| formula | space group | system | theory | remark | result | lab value |
|---|---|---|---|---|---|---|
| ZnCo16Ge7O32 | Cm | - | HSE | - | volumetric mass density 5.82 g cm⁻³; energy relative to competing phases 33 meV per atom | - |
| SrPd5Sn3 | Pnma | - | GGA-PBEsol | - | formation energy from the elements -0.66 eV per atom | - |
| Mg3BN3 | P63cm | - | r²SCAN | - | volume 12.4 Å3/atom | Mg3BN3 (P63/mmc): volume = 12.46 Å³/atom (diffraction) |
| FeCo4Al | C2/m | neutral missing Co atom | r²SCAN | - | total magnetic moment difference (cell with one vacancy minus perfect cell) -1.85 μB | - |
| La4GeTe3 | Cmmm | - | r2SCAN+rVV10 | - | calculated bandgap 0.00 eV | - |
| MgCd3Se4 | I-42m | face: (0 0 1) | r2SCAN+rVV10 | - | A({001})/A_total from the Wulff construction 3 % | - |
| BaSrTi2O6 | I4mm | - | HSE | - | calculated bandgap 3.34 eV | Ba0.5Sr0.5TiO3 (alloy, Pm-3m): optical gap = 3.2 eV (film, spin-coated at 8000 rpm on Si, annealed at 850 C, Tauc plot from reflectance) |
| DyBiTe3 | R3m | - | HSE06+D3 | 4f moments left out | total magnetic moment per atom 0.00 μ_B/atom | - |
| PrRh2Si2 | I4/mmm | (001) surface | r²SCAN | - | WF 2.45 eV | - |
| AgInTeS | I212121 | - | the study of doping limits (r2SCAN, against HSE06's band edges) | - | n-type Fermi-level pinning position below the conduction band edge -0.02 eV | - |
| K3SiTe3 | C2/m | - | r2SCAN+rVV10 | - | volumetric mass density 3.43 g cm⁻³; energy relative to competing phases -83 meV per atom; cohesive energy 3.13 eV per atom | density = 3.36 g/cm³ (monoclinic, directly measured) |
| ordered Ba0.5Ca0.5Cl2 | P2/c | - | HSE | - | calculated bandgap 6.83 eV | - |